First-principles data

[DFT-LDA] RuRhAl2 intermetallic in Fm-3m, (110) surface, d_slab = 8.4 Å: vacuum work function = 4.97 eV
[DFT-LDA] BaSrMgPd in R3m: N(E) within ~0.4 eV of EF = 0.619 states/eV per atom
[mBEEF] ordered TiS1.5Te0.25Se0.25 in Cm (remark: doubtful: it includes the strain energy of another functional's geometry): E_form = -1.29 eV per atom
[DFT (r2SCAN)] Mg4AlSn in P4/mmm, (101) surface, 7.7 Å film: specific surface energy = 0.51 J m-2
[N12] rock-salt InN in Fm-3m, neutral Co interstitial, 32-atom cell, from the pure elements (remark: doubtful: it includes the strain energy of another functional's geometry): defect formation enthalpy ΔHf = 3.39 eV
[DFT (r2SCAN)] Mg3HfAu4 in P4/mmm, (110) surface, 6.9 Å film: specific surface energy = 1.09 J m-2
[AM05] lanthanum rhodium nickel arsenide (La2Rh4NiAs3) in C222, gold dopant on a rhodium site (site 2 of 3), 1/12 substitution (remark: doubtful: it includes the strain energy of another functional's geometry): ΔE_sub = 1.27 eV
[rVV10] thallium copper sulfide (TlCuS) in P4/nmm: E_form = -0.29 eV per atom [observed: formation enthalpy -88.31 kJ/mol (298 K, EMF of cells with a Cu+ solid electrolyte)]